Computed values

Mg3Ir2PdIn3 in P-62m, (10-10) surface, 13.3 Å film | PET-OMat-S (machine-learned potential) | surface formation energy: 1.08 J m-2
Li4Mg2SiGe in Cmm2, P substituting for Si, 1 in 4 | DFT-LDA (remark: doubtful: the moment doesn't fit the electron count, so bands are partly filled on this k-mesh) | net spin magnetisation per cell: 0.522 μ_B | largest local magnetic moment (spin contribution): 0.028 μ_B
Rh5CoAl4 intermetallic in P4/mmm, (110)-oriented surface, 6.3 Å thick | vdW-DF | calculated band gap: 0.00 eV
magnesium lanthanum platinum germanide (MgLaPtGe2) in I-4m2, Pt-site Au, substitution level 1/5 | DFT (r2SCAN) | substitutional energy: 0.81 eV
Ga3InTe2S2 in Pm | rev-vdW-DF2 | polycrystalline shear modulus in the Voigt-Reuss-Hill approximation: 14.53 GPa | modulus of elasticity (Hill average): 36.83 GPa | ω_max(Γ) of the simulation cell: 280.3 cm^-1 | E_mix (ref. Ga2TeS and In2TeS, both R3m): 38.13 meV per atom | VRH Poisson's ratio: 0.267
Pb4GeSe5 in I4, (110)-oriented surface, 13.4 Å thick | hybrid DFT (HSE06) | calculated band gap: 1.53 eV; vs experimental value: bulk Pb4GeSe5 (alloy, Fm-3m): band gap = 0.35 eV (300 K)
Mg2PdGa3 intermetallic in P63/mmc, Ga-site Al, substitution level 1/18 | DFT (r2SCAN) | density of states within about 0.4 eV of the Fermi energy: 0.242 states/eV per atom
Mg2Rh3In intermetallic in P4/mmm | DFT-LDA | density of states within about 0.2 eV of the Fermi energy: 0.468 states/eV per atom
CoNiCu3 intermetallic in I4mm, (110)-oriented surface, 7.0 Å thick | PET-OMat-S (machine-learned potential) | surface formation energy: 1.97 J m-2
Y2PdGa intermetallic in Fm-3m | hybrid DFT (HSE06) | calculated band gap: 0.00 eV
AcSbOSe2 in P4/nmm | SevenNet-l3i5+D3(BJ) (machine-learned potential) | elastic modulus C44: 5.97 GPa | VRH Poisson's ratio: 0.374
NbPtSi in Pnma, Fe substituting for Pt, 1 in 8 | DFT (r2SCAN) | a: 6.446 Å | cell parameter along the b axis: 3.789 Å | unit cell dimension c: 7.338 Å | average bond length at the dopant site (4 nearest neighbors): 2.339 Å | ΔV_atom/V_atom: -1.684 %
zeta-Fe2N-type W2C, W-site Mo, substitution level 1/16 | DFT (PBEsol) | substitutional energy: -0.21 eV
barium magnesium gold germanide (Ba2MgAu4Ge3) in C222, Ge-site As (5-fold site), substitution level 1/9 | DFT (r2SCAN) | substitutional energy: -0.45 eV
Pd4Al intermetallic in P213, (001)-oriented surface, 6.6 Å thick | hybrid DFT (HSE06) | calculated band gap: 0.00 eV
tantalum tin oxide (Ta2SnO6) in C2/c, Ta-site vanadium, with 12.5% vanadium | hybrid DFT (HSE06) | a: 17.16 Å | cell parameter along the b axis: 4.840 Å | unit cell dimension c: 5.555 Å | average bond length at the dopant site (6 nearest neighbors): 1.933 Å | ΔV_atom/V_atom: -1.390 %
Sc6As5Te in C2/m | hybrid DFT (HSE06) | density of states within about 0.4 eV of the Fermi energy: 0.178 states/eV per atom
zirconium tungsten silicide (ZrWSi), (001)-oriented slab, approximately 8 Å thick, indexed in the ordered unit cell, with Ta on the outermost Zr sites | MS1 | work function φ: 4.68 eV
Be13AsTe12 in P-1, intermediate defect pair | rVV10 | calculated widest DOS gap near the Fermi level EF: 1.714 eV | calculated HOMO-LUMO energy gap ΔEHL: 0.000 eV
Ti3Al7 intermetallic in C2/m | DFT (r2SCAN) | formation energy from the elements: -0.45 eV atom⁻¹
ZrZn3 intermetallic in P63/mmc, (0001)-oriented surface, 10.8 Å thick | DFT-LDA | work function φ: 4.11 eV
WRu4Al3 intermetallic in I4/mmm | MACE-MPA-0 (machine-learned potential) (remark: without LO-TO splitting) | highest optical phonon frequency at Γ: 330 cm^-1
Ti7Al intermetallic in Fm-3m | optPBE-vdW | density of states within about 0.4 eV of the Fermi energy: 1.525 states/eV per atom
potassium scandium selenide (KScSe2) in R3m, (11-20)-oriented surface, 9.8 Å thick | DFT (PBEsol) | electron affinity (EA): 2.95 eV
Ba2AgIn7 intermetallic in C222, In-site Zn (site 1 of 5), substitution level 1/21 | r²SCAN+SOC (remark: doubtful: it includes the strain energy of another functional's geometry) | substitutional energy: 0.32 eV
strontium iridium oxide (Sr2IrO3) in Immm, (100)-oriented surface, 3.6 Å thick | BEEF-vdW (remark: doubtful: it includes the strain energy of another functional's geometry) | surface formation energy: 0.97 J m-2
VHfSe3Te in Pm | rev-vdW-DF2 (remark: doubtful: the cell isn't fully relaxed) | density of states within about 0.4 eV of the Fermi energy: 0.545 states/eV per atom | spin polarisation in the vicinity of the Fermi level: 55.66 % | largest local magnetic moment (spin contribution): 1.285 μ_B
MgLaNiAl, (110) film, about 8 Å thick (on the ordered crystal's own axes) | DFT (PBEsol) | density of states within about 0.2 eV of the Fermi energy: 0.728 states/eV per atom
Bi3Sb3S2Te7 in P1, 2D sheet, 1 layer thick | optB86b-vdW (remark: doubtful) | electron affinity (EA): 4.35 eV
La5Pt2 intermetallic in C2/c, (001)-oriented surface, 3.6 Å thick | DFT (r2SCAN) | density of states within about 0.2 eV of the Fermi energy: 1.552 states/eV per atom
Ag5Cu3 intermetallic in P-4m2 | DFT (r2SCAN) | density of states within about 0.4 eV of the Fermi energy: 0.278 states/eV per atom
nickel gold antimonide (Ni3AuSb8) in R-3, neutral Sb on the Au site, 48-atom supercell | AM05 | density of states within about 0.4 eV of the Fermi energy: 0.430 states/eV per atom